Simulation summary

Task: estimate the PBE+U result for CsLiCoF4 (P21/c).
Answer: volume per atom 19.2 Å³ per atom

Task: estimate the r²SCAN result for NaCl-type tin antimonide.
Answer: volume per atom 28.9 Å³ per atom
When it is measured, the volume is 28.79 Å³/atom (diffraction).

Q: What does GGA-PBE give for CdZn2Se3 (P3m1) (P3m1 site ordering, fraction of unlike pairs = 33%)?
A: The volume per atom is 25.5 Å³ per atom.

Q: What does PET-OMAD-S (machine-learned potential) give for Sn (P63/mmc)?
A: The volume per atom is 34.8 Å³ per atom.
As measured, Sn (I41/amd) has a volume of 27.05 Å³/atom (diffraction).